Simulation summary

1. KLaTi2O6 (Cm): rSCAN computed max. energy gap near E_F 2.484 eV, computed HOMO-LUMO gap 2.484 eV
2. Ge1 Si5 (P2/m, #10), neutral Si antisite on the Ge site, 24 atoms per supercell: PBE0@PBE computed max. energy gap near E_F 1.769 eV, computed HOMO-LUMO gap 1.769 eV
3. Ba2 O6 Sn1 Ti1 (Fm-3m, #225), neutral Ti antisite on the Ba site, 30 atoms per supercell: DFT-PBE computed max. energy gap near E_F 2.345 eV, computed HOMO-LUMO gap 0.000 eV
4. Mg2 N2 Sr1 (P-3m1, #164): DFT-PBEsol computed max. energy gap near E_F 1.669 eV, computed HOMO-LUMO gap 1.669 eV
5. Ge1 Si7 (Amm2, #38), neutral interstitial H atom, 32 atoms per supercell: DFT-PBEsol computed max. energy gap near E_F 0.256 eV, computed HOMO-LUMO gap 0.000 eV
6. WMoS2Se2 (P3m1), Nb substituting for W, 1 in 4: GFN1-xTB (tight binding) computed max. energy gap near E_F 0.702 eV, computed HOMO-LUMO gap 0.000 eV; vs observed: WMoS2Se2 (alloy, P63/mmc): optical gap = 1.74 eV (nanostructure, UV-Vis absorbance)
7. Ba1 F6 Ga1 Li1 (P312, #149): HSE06@PBE computed max. energy gap near E_F 8.310 eV, computed HOMO-LUMO gap 8.310 eV
8. WTe2, I substituting for Te in a sheet, under +2% of biaxial strain in its plane, 12.5% I: DFT-PBE computed max. energy gap near E_F 0.556 eV, computed HOMO-LUMO gap 0.000 eV
9. Hg1 Mg3 S1 Te3 (P3m1, #156), neutral interstitial O atom, 32 atoms per supercell: HSE06@PBE computed max. energy gap near E_F 1.697 eV, computed HOMO-LUMO gap 1.697 eV
10. Cd2 Mg5 O7 (C2/m, #12), neutral vacancy on the O sublattice (site 4 of 4), 42 atoms per supercell: AM05 computed max. energy gap near E_F 2.057 eV, computed HOMO-LUMO gap 2.057 eV
11. As1 B2 Sb1 (R3m, #160): HSE06@PBE computed max. energy gap near E_F 1.283 eV, computed HOMO-LUMO gap 1.283 eV
12. B1 N1 (Fmm2, #42): DFT-HSE06 computed max. energy gap near E_F 4.640 eV, computed HOMO-LUMO gap 4.640 eV; vs observed: B1 N1 (hexagonal (α-B1 N1), P63/mmc): band gap = 6.0 eV (approximate)
13. Al2 B3 N5 (R3m, #160), Pb-on-Al substitution (site 2 of 2), substituted fraction x = 1/8: mBJ computed max. energy gap near E_F 1.462 eV, computed HOMO-LUMO gap 0.839 eV
14. Al2 As1 P1 (P3m1, #156), neutral vacancy on the As sublattice (site 3 of 3), 48 atoms per supercell: DFT-HSE06 computed max. energy gap near E_F 0.673 eV, computed HOMO-LUMO gap 0.000 eV
15. Ge3 Si5 (P3m1, #156), B-on-Si substitution (site 3 of 5), substituted fraction x = 1/20: r²SCAN+rVV10 computed max. energy gap near E_F 0.449 eV, computed HOMO-LUMO gap 0.000 eV
16. Cr1 Na1 S1 Se1 (R3m, #160): DFT-PBE computed max. energy gap near E_F 0.889 eV, computed HOMO-LUMO gap 0.889 eV
17. Ca3PI3 (I4132), Te substituting for I, 1 in 12: LAK computed max. energy gap near E_F 2.124 eV, computed HOMO-LUMO gap 0.162 eV
18. Mg3 O5 Zn2 (I4/mmm, #139), Bi-on-Mg substitution (site 1 of 2), substituted fraction x = 1/15: DFT-PBEsol computed max. energy gap near E_F 1.694 eV, computed HOMO-LUMO gap 0.000 eV
19. As1 Br1 Cr1 (R3m, #160), Si-on-As substitution (site 2 of 2), 6.25% Si doping: MS2 computed max. energy gap near E_F 0.253 eV, computed HOMO-LUMO gap 0.253 eV
20. WMoSe4 (C2/m): revTPSS computed max. energy gap near E_F 0.940 eV, computed HOMO-LUMO gap 0.940 eV; vs observed: Mo0.5W0.5Se2 (monolayer, P63/mmc): optical gap = 1.57 eV (monolayer, 300 K, photoluminescence)
21. Mo1 Se2 Te2 W1 (P-6m2, #187): rVV10 computed max. energy gap near E_F 0.683 eV, computed HOMO-LUMO gap 0.683 eV
22. In3Al2P3As2 (Cm): HSE06@PBE computed max. energy gap near E_F 1.691 eV, computed HOMO-LUMO gap 1.691 eV
23. Cd1 S2 Zn1 (P3m1, #156): DFT-PBE computed max. energy gap near E_F 1.318 eV, computed HOMO-LUMO gap 1.318 eV
24. CdZnSeTe (Cm), neutral Zn-on-Cd antisite, under +2.25% of biaxial strain in the (11-20) plane (on the ordered crystal's own axes), 32-atom cell: PBE0@PBE computed max. energy gap near E_F 1.758 eV, computed HOMO-LUMO gap 1.758 eV
25. H2 K1 Rb1 (R-3m, #166), Na-on-K substitution, substituted fraction x = 1/7: HSEsol computed max. energy gap near E_F 4.024 eV, computed HOMO-LUMO gap 4.024 eV
26. S3 Sb2 (C2/m, #12), Br-on-S substitution (3-fold site), substituted fraction x = 1/18: vdW-DF-cx computed max. energy gap near E_F 0.383 eV, computed HOMO-LUMO gap 0.000 eV; vs observed: undoped S3 Sb2 (orthorhombic stibnite, Pnma): band gap = 1.7 eV (single crystal, optical absorption)
27. Ge1 O4 Si1 (C2221, #20), neutral vacancy on the Si sublattice, 24 atoms per supercell: PBEsol+D3 computed max. energy gap near E_F 2.274 eV, computed HOMO-LUMO gap 1.229 eV
28. rock salt PbSe (Fm-3m, #225): DFT-PBEsol computed max. energy gap near E_F 0.289 eV, computed HOMO-LUMO gap 0.289 eV; vs observed: band gap = 0.27 eV (approximate)
29. Ge3 N8 Si3 (Pm, #6), Al-on-Ge substitution (site 2 of 3), substituted fraction x = 1/6: DFT-HSE06 computed max. energy gap near E_F 4.034 eV, computed HOMO-LUMO gap 0.000 eV
30. cubic perovskite CsCdF3 (Pm-3m, #221): HSEsol computed max. energy gap near E_F 5.257 eV, computed HOMO-LUMO gap 5.257 eV
31. S3 Se1 Sn2 (P3m1, #156), +1% biaxial strain in the (0001) plane: HSEsol computed max. energy gap near E_F 1.359 eV, computed HOMO-LUMO gap 1.359 eV
32. Ge1 N4 Si2 (Pm, #6), neutral vacancy on the Ge sublattice (site 1 of 2), 28 atoms per supercell: mBJ (remark: doubtful) computed max. energy gap near E_F 1.559 eV